First-principles data

SrIr2As2 (space group I4/mmm), (100) surface, 6.1 Å film | r2SCAN | computed energy gap: 0.00 eV
Cs3KTe2Cl8I4 (space group P-4m2) | r2SCAN | computed energy gap: 1.92 eV
La3Pt2CuIn3 (space group P-62m), (10-10)-oriented surface, thickness t = 20.0 Å | HISS | computed energy gap: 0.00 eV
MgHg2Te3 (space group Cmc2_1), (1 0 0)-oriented surface, thickness t = 13.7 Å | HSE06 | computed energy gap: 1.80 eV
Fe3Pt2Ni2 (space group P-1) | HSE06 | computed energy gap: 0.00 eV
Ir2Rh3Pt2 (space group P-1) | vdW-DF3-opt2 | computed energy gap: 0.00 eV
Ir3Si2 (space group P-3m1) | HSE12 | computed energy gap: 0.00 eV
SnWMoSe5S (space group Cm) | LDA | computed energy gap: 0.00 eV
YbPb (space group P4/mmm), (1 0 1)-oriented surface, thickness t = 13.8 Å | MS-PBEl (remark: 4f levels left out) | computed energy gap: 0.00 eV
Sr2Cu2ZnO2S2 (space group I4/mmm) | LDA | computed energy gap: 0.67 eV; vs experiment: band gap = 2.7 eV
Na4SnSe4 (space group P-421c), (001) surface, 10.9 Å film | HSEsol | computed energy gap: 2.56 eV; vs experiment: bulk Na4SnSe4 (tetragonal): band gap = 2.17 eV (single crystal)
TaS2 (space group C2/m) | r2SCAN+D3(BJ) | computed energy gap: 0.00 eV